At the WC level, FePt2Li in P4/mmm (on the lattice of FePt2Ni) shows a computed VBM–CBM gap of 0.00 eV.

According to r2SCAN+rVV10, Sn3C4Si3 in P1 (remark: doubtful: it includes the strain energy of another functional's geometry) has a formation energy from the elements of 0.62 eV per atom.

At the PBE level, YGaAl2O6 in R32 (+3% biaxial strain in the (0001) plane) shows a mean atomic volume of 11.0 A^3/atom.

At the PBE+D4 level, InGaS2 in P-6m2 (remark: without LO-TO splitting) shows a top zone-centre optical mode of 349 cm^-1.

At the PBE level, CrKP2O7 in C2, no. 5 (using the KCrAs2O7 cell parameters) (remark: doubtful) shows an electron effective mass m* of 2.72 m0.

According to PBEsol, Cs2Pb2Cl3Br3 in Pmmm (+1.6% uniaxial strain along [010]) has a hole conductivity effective mass (directional harmonic mean) of 0.157 m0, an elastic strain energy of 1.314 meV per atom and a σ_uniaxial (tensile > 0) of 0.765 GPa.

At the PBEsol level, Hf2SnSiO8 in P-1 (-1% biaxial strain in the (010) plane) shows an a-axis lattice constant of 4.644 Å, a b of 5.538 Å, a lattice parameter c of 5.486 Å, a mass density of 7.986 g/cm³, a mean NN distance of 1.899 Å and a shortest bond length from O to its first coordination sphere of 1.796 Å.

According to LDA, CrCTe in Pmn2_1, no. 31 ((010) biaxial strain, ε∥ = +2%, ε⊥ = 0) has a net spin moment of 0.72 μ_B/atom.

According to rev-vdW-DF2, HfZr2S3Se3 in P3m1 (-4.5% uniaxial strain along [11-20]) has a mean atomic volume of 22.9 A^3/atom.

According to HSE06@PBE, LaYAl2O6 in I-42m (+1.6% uniaxial strain along [100]) has a computed smallest direct gap of 5.497 eV.

At the PBEsol level, VNb3O8 in C2/m, no. 12 shows a net spin moment of 0.23 μ_B/atom.

According to LDA, NiMnP in P-62m, no. 189 ((0001) biaxial strain, ε∥ = +3%, ε⊥ = 0) has a net spin moment of 0.73 μ_B/atom.

At the PBEsol level, L12 FeNi3 in Pm-3m, no. 221 (biaxially strained by -1.2% in the (001) plane) shows a net spin moment of 1.17 μ_B/atom. In experiments on unstrained FeNi3 (Pm-3m), the saturation moment per atom is 1.183 μB (magnetic induction).

At the PBE+D3(BJ) level, P in Cmce, no. 64 (biaxially strained by -0.5% in the (010) plane) shows a lowest zone-centre optic mode frequency (negative when imaginary) of 87.19 cm^-1.

According to LAK, hexagonal Lu2O3 (biaxially strained by +0.75% in the (0001) plane) has an elastic strain energy of 0.267 meV per atom and a mean in-plane normal stress in the tension-positive convention of 1.791 GPa.

According to PET-OMat-S (machine-learned potential), CoYSrO4 in Cmmm, no. 65 (ordered Amm2 structure with 67% unlike-atom pairs) has a mean atomic volume of 12.2 A^3/atom.

According to WC, theta-Al2O3 (biaxially strained by +1% in the (001) plane) has a computed smallest direct gap of 4.682 eV. Measurements on unstrained Al2O3 (sapphire, R-3c) find a band gap of 9.25 eV.

According to PBE, Ta2Ti2CN3 in Pmm2 (on the lattice of Hf2Ti2CN3) has a mean NN distance of 2.187 Å and a mean distance d_avg of the 6 nearest atoms from the Ta site of 2.233 Å.

At the PW91 level, ferroelectric LiNbO3 in R3c shows a mean atomic volume of 11.0 A^3/atom. When LiNbO3 (R3c) is measured, the volume is 10.62 Å³/atom (300 K, diffraction).

According to PET-OMat-S (machine-learned potential), ZrV3O8 in C2/m (-3% uniaxial strain along [010]) has a mean atomic volume of 10.9 A^3/atom.

According to HSE06@PBE, InAlN2 in R-3m has a computed VBM–CBM gap of 3.04 eV. In experiments on Al0.5In0.5N (alloy, wurtzite, P63mc), the optical gap is 2.56 eV (film, sputtered on sapphire, degenerate n-type 10^20-10^21 cm-3, Burstein-Moss shifted).

According to PET-OMAD-S (machine-learned potential), In2Ba in P4/nmm, no. 129 (ε_[110] = -1.5%, uniaxial) has an elastic strain energy of 1.012 meV per atom and a σ_uniaxial (tensile > 0) of -0.651 GPa.

At the PBEsol level, Cr2OSBr2 in Pmm2, no. 25 shows a maximum local spin moment of 3.321 μB.

According to optB86b-vdW, NbTaAl6 in P4/mmm (at 16 GPa) has a computed VBM–CBM gap of 0.00 eV.